DFT results

With HSE06, we obtain for substitutional Nb on the vanadium site ($\mathrm{Nb_{V}}$) in Na$_3$VO$_3$S (space group R3c) (1-in-4 replacement) a computed widest gap near the Fermi level of 4.379 eV and a computed gap between filled and empty levels of 4.379 eV.

Calculations on the rock-salt zinc(II) oxide (110) surface (6.0 Å thick layer) with r2SCAN yield a mean distance to the nearest neighbour of 2.007 Å, a distance between the film's outermost nuclei of 4.438 Å and a shortest distance between two atoms of 2.003 Å.

Calculations on Cd$_4$Zn$_3$SeS$_6$ (space group C2) (dopants close together) with HISS (remark: doubtful: it includes the strain energy of another functional's geometry) yield an interaction energy of the pair (negative for attraction) of -0.015 eV.

With HSE06, we obtain for B substituting for C (site 2 of 2) in Ti4C3O (space group Cmmm) (1 in 12) a substitution energy of 0.85 eV.

With HSE06, we obtain for substitutional Mo on the As site ($\mathrm{Mo_{As}}$) in NaNiAsO$_4$ (space group R$\bar{3}$) (1-in-6 replacement) a computed widest gap near the Fermi level of 2.280 eV, a computed gap between filled and empty levels of 1.887 eV, a net spin moment of the cell of 11 μB and a largest spin moment on one atom of 1.748 μB.

Calculations on the CrFeSi (110) surface (space group F$\bar{4}$3m) (9.4 Å thick layer) with HSE06 yield a work function of 4.44 eV.

Measurements on bulk Mo0.8W0.2Se2 (alloy, P63/mmc) find a smallest direct gap of 1.55 eV (single crystal, 300 K, A exciton transition energy, exciton binding not added, piezoreflectance). With HSEsol, we obtain for a sheet of WMo$_4$Se$_{10}$ (space group Cm) (layer number N = 1) a computed band gap of 1.92 eV.

With r2SCAN, we obtain for a sheet of SnZnSeTe (space group P6$_3$mc) (number of layers: 2) a computed smallest direct gap of 1.206 eV.

With SevenNet-0 (machine-learned potential), we obtain for substitutional Cl on the B site ($\mathrm{Cl_{B}}$) in BaIr$_2$B$_2$ (space group I4/mmm) (1-in-10 replacement) a substitution energy of -0.66 eV.

Calculations on MgCuP (space group F$\bar{4}$3m) with PET-OMat-S (machine-learned potential) yield a volume of 16.5 Å³ per atom.

Calculations on TaW$_2$SnS$_8$ (space group P3m1) with mBEEF yield a density of states within about 0.4 eV of the Fermi level of 0.207 states/eV per atom.

Calculations on a neutral missing Pt atom ($\mathrm{v_{Pt}}$) in 1T-platinum diselenide (space group P$\bar{3}$m1) (27-atom host supercell, Pt-rich regime) with MACE-MPA-0 (machine-learned potential) (remark: doubtful: it includes the strain energy of another functional's geometry) yield a formation energy of 1.99 eV.

Calculations on a (100) film of Sc$_2$AlN$_3$ (≈11-Å-thick layer, film plane {211} in the underlying cubic frame, outermost Sc exchanged for Y) with LDA yield a density of states within about 0.2 eV of the Fermi level of 0.290 states/eV per atom.

Calculations on As substituting for Bi in Ti4SnBiN2 (space group P-6m2) (1 in 4) with HSE06 (remark: doubtful) yield a substitution energy of -1.34 eV.

With r2SCAN, we obtain for a neutral P-on-Al antisite in In3AlP2As2 (space group P3m1) (32-atom cell) a mean outward shift of the defect site's first shell of neighbours of 0.033 Å and a largest shift of a host atom of 0.134 Å.

Calculations on Mg$_4$Pt$_2$PdAg (space group R$\bar{3}$m) with PET-OMat-S (machine-learned potential) yield a volume of 16.5 Å³ per atom.

Calculations on a neutral missing Al atom ($\mathrm{v_{Al}}$) (site 4 of 5) in Ga$_2$Al$_5$Sb$_7$ (space group R3m) (42 atoms per supercell) with BEEF-vdW (remark: doubtful) yield a computed widest gap near the Fermi level of 0.228 eV.

Calculations on substitutional Cl on the C site ($\mathrm{Cl_{C}}$) (next to 3 Cr and 3 Ti) in TiCr$_3$C$_2$Si$_2$ (space group P3m1) (1-in-8 replacement) with PBEsol yield a substitution energy of 2.64 eV.

Calculations on Cu$_4$In$_3$AlO$_8$ (space group P$\bar{3}$m1) with r²SCAN0 yield a computed widest gap near the Fermi level of 2.814 eV and a computed gap between filled and empty levels of 2.814 eV.

With r2SCAN, we obtain for SiGe$_3$C$_4$ (space group Cm) a volume of 11.5 Å³ per atom.

Calculations on a neutral missing Pt atom ($\mathrm{v_{Pt}}$) (next to 1 S and 5 Se) in TaPt$_2$SSe$_5$ (space group Cm) (36 atoms per supercell) with HISS (remark: doubtful: the average over energy may be far from the value at the Fermi level itself, and can even change the other way) yield a density of states within about 0.4 eV of the Fermi level of 0.124 states/eV per atom.

When Mo0.5W0.5Se2 (monolayer, P63/mmc) is measured, the optical gap is 1.57 eV (monolayer, 300 K, photoluminescence). Calculations on a neutral Se-on-Mo antisite defect ($\mathrm{Se_{Mo}}$) in WMoSe$_4$ (space group R3m) (24 atoms per supercell) with HSE06 yield a computed widest gap near the Fermi level of 0.452 eV and a computed gap between filled and empty levels of 0.000 eV.

With HSE06, we obtain for a neutral As-on-Sc antisite in ScAsTe (space group P4/nmm) (24-atom cell) (remark: doubtful) a density of states within about 0.4 eV of the Fermi level of 0.225 states/eV per atom.

With MACE-MPA-0 (machine-learned potential), we obtain for a neutral missing K atom ($\mathrm{v_{K}}$) in K$_2$LiAs (space group Cmcm) (32-atom supercell, referenced to the pure elements) a formation energy of 0.64 eV.